Calculated properties

| Formula | Space group | System | Method | Remark | Result | experiment |
|---|---|---|---|---|---|---|
| rhombohedral MnCo4Ga3 | #166 | substitutional germanium impurity at the gallium site (14-fold site), 1 in every 12 substituted | r2SCAN | - | density of states within about 0.4 eV of the Fermi level 0.569 states/eV per atom; net spin moment of the cell 22.84 μB; largest spin moment on one atom 3.182 μB | - |
| Nb2Ni7 | C2/m | (001) surface, 11.7 Å film | PBEsol | - | work function 5.19 eV | - |
| BeCd2O3 | Cmc21 | (110) surface, 15.0 Å film | r2SCAN+D3(BJ)-ATM | - | ionization potential 5.55 eV | - |
| monoclinic BaTi2AlO6 | #8 | - | r2SCAN | - | lattice constant a 9.143 Å; lattice constant b 5.619 Å; lattice constant c 5.306 Å | - |
| Pd7SnSb2 | Fmmm | Cd substituting for Sb, 1 in 6 | PBEsol | - | density of states within about 0.4 eV of the Fermi level 0.327 states/eV per atom | - |
| hexagonal GdGa2 (10-11) | #191 | 10.8 Å thick film | PBEsol | - | work function 3.95 eV | - |
| tetragonal La4AgGa | #124 | - | vdW-DF3-opt2 | - | density of states within about 0.4 eV of the Fermi level 1.322 states/eV per atom | - |
| tetragonal La2Ni3AuAs4 | #115 | neutral interstitial hydrogen, cell size N_atoms = 30 | HSE06 | - | density of states within about 0.4 eV of the Fermi level 0.307 states/eV per atom | - |
| monoclinic TiSn2S4Te2 | #8 | - | rVV10 | - | volume 26.4 Å³/atom | - |
| tetragonal Pd3ZnIn2 (110) | #123 | 11.2 Å thick film | WC | doubtful | density of states within about 0.2 eV of the Fermi level 0.395 states/eV per atom | - |
| rhombohedral NiPbF6 (10-10) | #148 | 6.0 Å thick film | PBEsol | - | electron affinity 7.38 eV | - |
| trigonal Cs2SnCl6 | #164 | - | vdW-DF2 | - | electron effective mass 0.70 m_e | - |
| HfSe3 | P21/m | sheet, 2 layers | HSE06+D3 | - | computed smallest direct gap 1.361 eV | - |
| orthorhombic Sr3PbCu2O4F4 | #38 | - | HSE06 | doubtful: it includes the strain energy of another functional's geometry | formation energy -2.35 eV/atom | - |
| CaF2-type CoSi2 | - | substitutional iridium impurity at the silicon site, 1 in every 32 substituted | r2SCAN | doubtful | substitution energy 0.89 eV | - |
| tetragonal BaSe2S | #113 | substitutional calcium impurity at the barium site, 1 in every 8 substituted | evGW0@r2SCAN | - | computed widest gap near the Fermi level 2.559 eV; computed gap between filled and empty levels 2.559 eV | - |
| tetragonal BaZn2InSn | #129 | - | PBEsol | - | formation energy -0.42 eV/atom | - |
| orthorhombic Al6PSb5 | #25 | - | PBEsol | - | electron effective mass 0.22 m_e | - |
| FrLi2As | - | (010)-oriented film, thickness t ≈ 14 Å (ordered-cell indices), In substitution at the outermost Li sites | HSE06 | - | ionization potential 4.06 eV | - |
| tetragonal RuCo3CuAl3 | #99 | neutral vacant aluminum site (next to 5 Al, 5 Co and 4 Ru), cell size N_atoms = 32 | r2SCAN | - | mean outward shift of the defect site's first shell of neighbours -0.030 Å; largest shift of a host atom 0.069 Å | - |
| orthorhombic Al3PAsSb | #21 | substitutional nitrogen impurity at the arsenic site, with 25% nitrogen | mBEEF | - | computed widest gap near the Fermi level 0.545 eV; computed gap between filled and empty levels 0.545 eV | - |
| monoclinic Y2Al3Si2 (001) | #12 | 12.9 Å thick film | mBEEF | doubtful: it includes the strain energy of another functional's geometry | surface energy 1.14 J/m2 | - |
| orthorhombic PtSe2 | #62 | - | PBEsol | - | density 9.809 g/cm³; mean distance to the nearest neighbour 2.505 Å; lattice constant a 12.90 Å; lattice constant b 3.774 Å; lattice constant c 4.912 Å; mean distance from Se to its 3 nearest neighbours 2.522 Å | PtSe2 (P-3m1): density 9.53 g/cm³ |
| tetragonal Ag2Cu2TiS4 | #121 | substitutional selenium impurity at the sulfur site, 1 in every 16 substituted | HSE06 | - | computed widest gap near the Fermi level 2.450 eV; computed gap between filled and empty levels 2.450 eV | - |
| tetragonal RuAl2 | #139 | - | HSE06 | - | computed widest gap near the Fermi level 0.465 eV; computed gap between filled and empty levels 0.465 eV | RuAl2 (Fddd): band gap 0.3 eV (polycrystal, 95% dense, Arrhenius fit of resistivity above 500 K) |
| tetragonal TiCu2Ge | #123 | neutral vacant copper site, cell size N_atoms = 32 | r2SCAN+D3(BJ)-ATM | - | density of states within about 0.4 eV of the Fermi level 0.551 states/eV per atom | - |
| WMoGe2Si2 | Amm2 | (010) surface, 4.6 Å film | PBEsol | doubtful | density of states within about 0.2 eV of the Fermi level 0.697 states/eV per atom | - |
| monoclinic PbSnS2 | #14 | 2D sheet, number of layers: 2 | r2SCAN+rVV10 | - | mean distance to the nearest neighbour 2.623 Å; height between the outermost atoms 8.687 Å; mean spacing of the layers 5.731 Å | - |
| trigonal FeCo5Pd2 (11-20) | #156 | 6.4 Å thick film | PBEsol | - | surface energy 2.30 J/m2 | - |
| orthorhombic Mo2Rh4CoNi | #46 | - | MACE-MPA-0 (machine-learned potential) | - | volume 13.6 Å³/atom | - |
| monoclinic NaNbS6 | #9 | substitutional chlorine impurity at the sulfur site (site 1 of 6), 1 in every 24 substituted | HISS | - | computed widest gap near the Fermi level 2.131 eV; computed gap between filled and empty levels 2.131 eV; net spin moment of the cell 1 μB; largest spin moment on one atom 0.726 μB | - |
| orthorhombic Mg2PbSnSe4 | #25 | neutral vacant selenium site (site 3 of 4), cell size N_atoms = 32 | r2SCAN | - | computed widest gap near the Fermi level 0.325 eV; computed gap between filled and empty levels 0.325 eV | - |